## Nb1 Te5 in P21/m
r²SCAN+D4 results
mean atomic volume: 32.7 Å³/atom

## K2ZrSi3O9 in P63/m
HSE results
mean atomic volume: 14.3 Å³/atom
experiment: volume = 14.02 Å³/atom (diffraction)

## Cu2 Sr1 Zn3 in Cmcm
r²SCAN results
mean atomic volume: 17.6 Å³/atom

## Cd1 Cl8 Na6 in Fm-3m
r²SCAN+rVV10 results
mean atomic volume: 22.9 Å³/atom

## Cu1 In1 S4 Zn2 in Pmn21
r²SCAN results
mean atomic volume: 20.4 Å³/atom

## CsLu2CuSe4 in Cmcm
r²SCAN results
mean atomic volume: 26.3 Å³/atom

## In2 S4 Sn1 in C2/m
r²SCAN results
mean atomic volume: 24.4 Å³/atom

## TaS (tantalum monosulfide) in P-6m2
r²SCAN results
mean atomic volume: 15.3 Å³/atom